Calculated properties

Calculations on ScIrNiIn (F-43m) with DFT-r2SCAN yield a density of states within about 0.4 eV of the Fermi level of 0.571 states/eV per atom. With PET-OMAD-S (machine-learned potential), we obtain for substitutional scandium on the titanium site (Sc_Ti) in corundum-type Ti2O3 (R-3c) (1/16 substitution) a substitution energy of -1.19 eV. Calculations on LuAu3 (Pmmn) with WC yield a density of states within about 0.4 eV of the Fermi level of 0.349 states/eV per atom. Calculations on a neutral B interstitial in MgSc2Sn (P4/mmm) (32-atom cell, from the pure elements) with MS-B86bl (remark: doubtful: it includes the strain energy of another functional's geometry) yield a defect formation energy of 1.05 eV. Calculations on a neutral missing platinum atom (v_Pt) (7-fold site) in Sr2CaPt8Pd (C2/m) (36-site supercell) with vdW-DF2 yield a density of states within about 0.4 eV of the Fermi level of 0.612 states/eV per atom. With DFT-r2SCAN, we obtain for Sr2ZnAsBi (Cmc21) a lattice constant a of 4.476 Å, a lattice constant b of 18.76 Å and a lattice constant c of 7.406 Å. Calculations on substitutional phosphorus on the tellurium site (P_Te) in a sheet of ScTeI (1/12 substitution) with DFT-HSE06 yield a theoretical widest gap near the Fermi level of 1.470 eV and a theoretical gap between filled and empty levels of 0.000 eV. With SOGGA, we obtain for AgAu3Hg4Se3S (P1) (remark: doubtful: the gap is so narrow that the bands may be inverted) a hole mass (harmonic mean over directions) of 0.231 m_e. Calculations on a neutral missing indium atom (v_In) (next to 4 Ag, 4 In and 4 Sn) in AgIn2Sn2 (I4mm) (25-site supercell) with DFT-HSE06 yield a density of states within about 0.4 eV of the Fermi level of 0.380 states/eV per atom. With DFT-r2SCAN, we obtain for Ca3Zn2Ga (P4/mmm) a lattice constant a of 3.630 Å, a lattice constant c of 11.11 Å, a density of 3.638 g/cm³, a mean distance to the nearest neighbour of 3.158 Å and a shortest distance between two atoms of 3.152 Å. Calculations on substitutional lithium on the copper site (Li_Cu) (site 1 of 3) in CoCu5Sn6 (R-3) (1/20 substitution) with DFT-HSE06 yield a density of states within about 0.4 eV of the Fermi level of 0.344 states/eV per atom. With SOGGA, we obtain for a neutral missing arsenic atom (v_As) (site 4 of 4) in InGa4NAs4 (Cm) (30 atoms per supercell, pure elements as reference) (remark: doubtful: it includes the strain energy of another functional's geometry) a defect formation energy of 2.39 eV. With r2SCAN+SOC, we obtain for a neutral missing platinum atom (v_Pt) in ordered PtGe0.5Sn0.5 (Pmmn) (32 atoms per supercell, pure elements as reference) (remark: doubtful: it includes the strain energy of another functional's geometry) a defect formation energy of 1.16 eV. With DFT-PBEsol, we obtain for Ga3Al2BAs6 (C2) a shear modulus (Hill average) of 47.25 GPa, a Young's modulus (Hill average) of 117.9 GPa, a Poisson's ratio (Hill average) of 0.248 and a Vickers hardness (empirical estimate) of 7.135 GPa. With DFT-r2SCAN, we obtain for Nb2As3 (C2/m) a mean distance from Nb to its 6 nearest neighbours of 2.629 Å. Calculations on substitutional molybdenum on the gallium site (Mo_Ga) in alpha-CuGaO2 (with 14.3% molybdenum) with GW (G0W0 from r2SCAN) yield a theoretical widest gap near the Fermi level of 1.983 eV and a theoretical gap between filled and empty levels of 1.983 eV. In experiments on undoped CuGaO2 (R-3m), the band gap is 2.55 eV (powder, optical absorption).